Computed values

G0W0 from r²SCAN, plus r²SCAN's shift by spin-orbit coupling predicts that monoclinic Li2In2SiSe6 (#9) (structure relaxed with r2SCAN+rVV10) has a computed minimum direct band gap of 2.97 eV. Experiment gives Li2In2SiSe6 (Cc) a band gap of 2.54 eV (powder). G0W0 from r²SCAN, plus r²SCAN's shift by spin-orbit coupling gives zircon-type ZrSiO4 (at the r²SCAN equilibrium geometry) a computed minimum direct band gap of 7.59 eV. an optimally tuned hybrid with spin-orbit coupling predicts that trigonal BaCu2GeS4 (#152) (at the r²SCAN equilibrium geometry) has a computed minimum direct band gap of 2.68 eV. As measured, it has a band gap of 2.47 eV (powder). PBE0 predicts that BaHo2ZnO5 (Pnma) (remark: 4f levels left out) has a computed minimum direct band gap of 5.44 eV. HSE06 with spin-orbit coupling gives monoclinic hafnium oxide (#14) (at the r²SCAN equilibrium geometry) a computed minimum direct band gap of 5.76 eV. In experiments on it, the smallest direct gap is 5.61 eV (monoclinic, powder, 300 K, diffuse reflectance). HSE06 gives NaAsS2 (P21/c) a computed minimum direct band gap of 2.02 eV. As measured, it has a band gap of 2.23 eV. HSE06 predicts that orthorhombic yttrium orthoferrite (#62) (DFT+U geometry obtained with the r2SCAN functional) has a computed minimum direct band gap of 3.66 eV. As measured, YFeO3 (Pnma) has a band gap of 2.6 eV (n-type). G0W0 from HSE06 gives orthorhombic Cs2Ba3(P2O7)2 (#19) (at the r²SCAN equilibrium geometry) a computed minimum direct band gap of 8.45 eV. r²SCAN+D4 predicts that trigonal CaZn2N2 (calcium zinc nitride) (#164) has a computed minimum direct band gap of 1.18 eV. When it is measured, the band gap is 1.92 eV (trigonal, isostructural to CaMg2N2, ceramic, 300 K, photoluminescence). revPBE predicts that fergusonite samarium niobate (remark: 4f levels left out) has a computed minimum direct band gap of 4.08 eV. When SmNbO4 (C2/c) is measured, the band gap is 4.95 eV (monoclinic fergusonite, powder, UV-vis diffuse reflectance). PBE0 predicts that Y2Mo4O15 (P21/c) (on the r2SCAN structure) has a computed minimum direct band gap of 5.63 eV. r²SCAN, corrected for spin-orbit coupling gives demicheleite-(I) (bismuth sulfoiodide) a computed minimum direct band gap of 1.40 eV. As measured, it has a smallest direct gap of 1.63 eV (room-temperature photoluminescence peak).